First-principles data

- Na6Ti2MnF18 [P-3m1]: PBE+U volume per atom 14 Å^3/atom
- Co-Ru compound CoRu [P63/mmc]: PBEsol volume per atom 12 Å^3/atom
- NbAl2 [I4/mmm]: PBEsol volume per atom 16 Å^3/atom
- 2H-ZnSe: PBEsol volume per atom 22 Å^3/atom; vs measured: volume 22.39 Å³/atom (diffraction)
- GaAlSb2 [P-4m2]: PET-MAD-S 1.6 (machine-learned potential) volume per atom 29 Å^3/atom
- In5AlN6 (indium aluminum nitride) [Cm]: r2SCAN volume per atom 15 Å^3/atom
- Li5VP2O9 [I4/mcm], under biaxial strain of +1% in the (100) plane: PBE volume per atom 10 Å^3/atom
- Pt-Cu-Ti compound PtCu2Ti [F-43m]: PBEsol volume per atom 13 Å^3/atom
- NiAs-type NiBi [P63/mmc], +2% uniaxial strain along [0001]: PET-OMAD-S (machine-learned potential) volume per atom 19 Å^3/atom
- CrTiNbN3 [P3m1]: PET-OMat-S (machine-learned potential) volume per atom 10 Å^3/atom
- BaZrO3 (barium zirconium oxide) [P63/mmc]: rigid-ion Morse (force field) volume per atom 16 Å^3/atom; vs measured: BaZrO3 (Pm-3m): volume 14.73 Å³/atom (diffraction)
- TiTa2Nb2N5 (titanium tantalum niobium nitride) [R3m], at 12 GPa: PET-OMAD-S (machine-learned potential) volume per atom 10 Å^3/atom
- 2H-SiC [P63mc], under biaxial strain of +0.75% in the (0001) plane: rSCAN volume per atom 10 Å^3/atom; vs measured: unstrained SiC (P63mc): volume 10.34 Å³/atom (diffraction)
- WMo2ReS8 (tungsten molybdenum rhenium sulfide) [P-6m2]: PBE+D3(BJ) volume per atom 17 Å^3/atom
- Li-Pb-Bi compound LiPbBi [F-43m]: LDA volume per atom 31 Å^3/atom
- Ga5AlAs5Sb [P3m1]: PBE volume per atom 25 Å^3/atom
- Y3InC (yttrium indium carbide) [Pm-3m], under biaxial strain of +1.2% in the (110) plane: PBEsol volume per atom 23 Å^3/atom
- SbSI [P21/m]: PBE+D3(BJ) volume per atom 32 Å^3/atom; vs measured: SbSI (Pnma): volume 29.49 Å³/atom (diffraction)
- chalcopyrite CuGaSe2 [I-42d], at 4 GPa: PBEsol+U volume per atom 20 Å^3/atom; vs measured: CuGaSe2 (I-42d) at ambient pressure: volume 21.76 Å³/atom (293 K, diffraction)
- RuRhAgAl [F-43m]: r2SCAN volume per atom 14 Å^3/atom
- BiSbTe3 [R3m], under biaxial strain of -1.5% in the (0001) plane: CHGNet 0.3.0+D3(BJ) (machine-learned potential) volume per atom 32 Å^3/atom
- RbAgO [I4/mmm]: SevenNet-0 (machine-learned potential) volume per atom 26 Å^3/atom; vs measured: volume 23.74 Å³/atom (diffraction)
- rutile GeO2 [P42/mnm], at 3 GPa: TPSS volume per atom 10 Å^3/atom; vs measured: GeO2 (P42/mnm) at ambient pressure: volume 9.22 Å³/atom (diffraction)
- zincite (ZnO), uniaxial [0001] strain of +1.5%: rigid-ion Morse (force field) volume per atom 12 Å^3/atom; vs measured: unstrained ZnO (P63mc): volume 11.90 Å³/atom (293 K, diffraction)
- La2CdTiO6 (lanthanum cadmium titanium oxide) [Fm-3m]: PBEsol volume per atom 13 Å^3/atom
- SnCdS2 [P-6m2]: LDA volume per atom 28 Å^3/atom
- ZrPt2Se6 (zirconium platinum selenide) [P-3m1], under biaxial strain of +2.4% in the (0001) plane: rev-vdW-DF2 volume per atom 23 Å^3/atom
- ZrTi2Si2Ge [Cmmm], uniaxial [100] strain of +1.5%: PBE volume per atom 16 Å^3/atom
- InSi2VO8 [I-4m2]: PBEsol volume per atom 10 Å^3/atom
- wurtzite MgTe: PBE volume per atom 34 Å^3/atom; vs measured: volume 33.00 Å³/atom (diffraction)
- TiSi2C3 [P3m1], under biaxial strain of -0.75% in the (0001) plane: LDA volume per atom 11 Å^3/atom
- PbTiCSe [R3m], +1.5% biaxial strain in the (0001) plane: rev-vdW-DF2 volume per atom 25 Å^3/atom